orthorhombic GeTiCSn (Pmm2) by GGA-PBE -> enthalpy of formation 0.36 eV atom⁻¹
trigonal InGaAl2P4 (P3m1), P3m1 order with 10% unlike pairs by GGA-PBE (remark: doubtful: it includes the strain energy of another functional's geometry) -> enthalpy of formation -0.45 eV atom⁻¹
Cr3Si-type Mo3Si by PET-OMat-S (machine-learned potential) -> enthalpy of formation -0.33 eV atom⁻¹; vs observed: formation enthalpy = -116.4 kJ/mol (298 K, Knudsen effusion)
Cd4GeS6 (Cc) by GGA-PBEsol -> enthalpy of formation -0.56 eV atom⁻¹
Cu2SbBr (P3m1) by PBE+D4 -> enthalpy of formation 0.01 eV atom⁻¹
Li3In2CoO6 (C2/m) by DFT-LDA (remark: doubtful: it includes the strain energy of another functional's geometry) -> enthalpy of formation -1.93 eV atom⁻¹
rhombohedral Mg6Se5Te (R3) by DFT-LDA -> enthalpy of formation -1.17 eV atom⁻¹
trigonal InGaAlSb3 (P3m1) by GGA-PBEsol -> enthalpy of formation -0.08 eV atom⁻¹
orthorhombic GaC2N (Pmm2) by PET-OMat-S (machine-learned potential) -> enthalpy of formation 0.68 eV atom⁻¹
YAH (YAlO3) by DFT-LDA (remark: doubtful: it includes the strain energy of another functional's geometry) -> enthalpy of formation -3.62 eV atom⁻¹; vs observed: YAlO3 (perovskite, Pnma): formation enthalpy = -1813.4 kJ/mol (298 K)
orthorhombic HfGeSi2O8 (P2221) by MACE-MPA-0 (machine-learned potential) -> enthalpy of formation -2.64 eV atom⁻¹
rhombohedral Hg2PI (R3m) by GGA-PBEsol -> enthalpy of formation -0.11 eV atom⁻¹
monoclinic MoPtS3Se (Pm) by MACE-MPA-0 (machine-learned potential) (remark: doubtful: it includes the strain energy of another functional's geometry) -> enthalpy of formation -0.24 eV atom⁻¹
cubic TiLi2Al (Fm-3m) by GGA-PBEsol -> enthalpy of formation 0.09 eV atom⁻¹
CoPt2Ni3Si6 (P4mm) by SevenNet-l3i5 (machine-learned potential) -> enthalpy of formation -0.47 eV atom⁻¹
Sr2ZrTiO6 (P4/mbm) by r2SCAN meta-GGA (remark: doubtful: it includes the strain energy of another functional's geometry) -> enthalpy of formation -3.54 eV atom⁻¹
rhombohedral In2NSb (R3m) by PET-MAD-S 1.6 (machine-learned potential) -> enthalpy of formation 0.19 eV atom⁻¹
InAsF4 (Cmmm) by PET-MAD-S 1.6 (machine-learned potential) -> enthalpy of formation -1.87 eV atom⁻¹
tetragonal ordered MgS0.2Se0.8 (I-4m2) by PET-OMAD-S (machine-learned potential) -> enthalpy of formation -1.25 eV atom⁻¹
PbGe3SSe3 (R3m) by GGA-PBEsol (remark: doubtful: it includes the strain energy of another functional's geometry) -> enthalpy of formation -0.35 eV atom⁻¹
trigonal CoAgCu (P3m1) by PET-OMat-S (machine-learned potential) -> enthalpy of formation 0.28 eV atom⁻¹
tetragonal Sr2TiBiO6 (P4/mmm) by GGA-PBEsol -> enthalpy of formation -2.44 eV atom⁻¹
tetragonal CuCl2 (P4/mmm) by PBE+D3(BJ) -> enthalpy of formation -0.32 eV atom⁻¹; vs observed: CuCl2 (C2/m): formation enthalpy = -52.3 kcal/mol (298 K)
Sr2HfTaO6 (P4/mcc) by MACE-MPA-0 (machine-learned potential) -> enthalpy of formation -3.27 eV atom⁻¹
FeSi-type CrSi by AM05 (remark: doubtful) -> enthalpy of formation -0.42 eV atom⁻¹; vs observed: formation enthalpy = -15 kcal/mol, or -0.325 eV/atom (298 K)
LuRh2InBi (I4mm) by GGA-PBEsol -> enthalpy of formation -0.27 eV atom⁻¹
orthorhombic ZrTiMo2Si4 (Pmm2) by GGA-PBE -> enthalpy of formation -0.34 eV atom⁻¹
tetragonal Li2Ca2AsSb (P4mm) by GGA-PBEsol -> enthalpy of formation -0.72 eV atom⁻¹
rhombohedral Sr2N (R-3m) by DFT-LDA -> enthalpy of formation -1.02 eV atom⁻¹
tetragonal ordered Hf0.75Ti0.25S2 (P-4m2) by MACE-MPA-0+D3(BJ) (machine-learned potential) -> enthalpy of formation -1.37 eV atom⁻¹
orthorhombic HfTeO4 (Cmmm) by MACE-MPA-0+D3(BJ) (machine-learned potential) -> enthalpy of formation -2.39 eV atom⁻¹
Mg6WSO12 (R-3) by GGA-PBEsol -> enthalpy of formation -2.37 eV atom⁻¹